Simulation summary

α-ZrSi, (010) facet, 3.8 Å thick by PET-OMat-S (machine-learned potential) -> surface energy per unit area 1.84 J/m^2
hexagonal ordered W₀.₅Mo₀.₅Te₂ [P-6m2], neutral antisite molybdenum on the tungsten sublattice, biaxial ε∥ = -1.5% on (0001), 24 atoms/cell by HSE06@PBE -> calculated largest energy gap near the Fermi level 1.013 eV, calculated occupied-unoccupied gap 1.013 eV
trigonal ordered CdS₀.₅Se₀.₅ [P3m1] by HSE06@PBE -> calculated largest energy gap near the Fermi level 1.566 eV, calculated occupied-unoccupied gap 1.566 eV
cotunnite-type SrH2 [Pnma], (001) surface, 7.2 Å film by rSCAN -> E_vac − E_CBM 1.23 eV
cubic W₄GaS₈ [F-43m], (001) facet, 9.8 Å thick by PBE -> work function 4.60 eV
trigonal Si₃CGe₂ [P3m1], (11-20) facet, 3.6 Å thick by PBE (remark: doubtful: it includes the strain energy of another functional's geometry) -> surface energy per unit area 0.42 J/m^2
delafossite PtCoO₂ by PBEsol -> formation energy -0.93 eV/atom
tetragonal TiAuAg₂ [P4/mmm], (110) facet, 9.5 Å thick by SevenNet-0 (machine-learned potential) -> surface energy per unit area 0.63 J/m^2
rhombohedral BiSbSeTe₂ [R3m], two-dimensional (2D) nanosheet, 2L by PET-OMat-S+D3(BJ) (machine-learned potential) -> cleavage energy Ecl 0.40 J/m^2
trigonal Li₅Al₄ [P-3m1], (10-10) facet, 15.4 Å thick by PBEsol -> surface energy per unit area 1.00 J/m^2
trigonal CuInSSe [P3m1], (11-20) facet, 6.0 Å thick by PBE -> calculated Eg^dir 0.438 eV; vs experiment: bulk CuInSSe (alloy, I-42d): band gap 1.2 eV
Sc2GaN3 [Immm], (010) surface, 4.5 Å film by PBEsol -> ⟨dNN⟩ 2.119 Å, film thickness (nucleus to nucleus) 2.532 Å, minimum atomic pair distance r_min 2.087 Å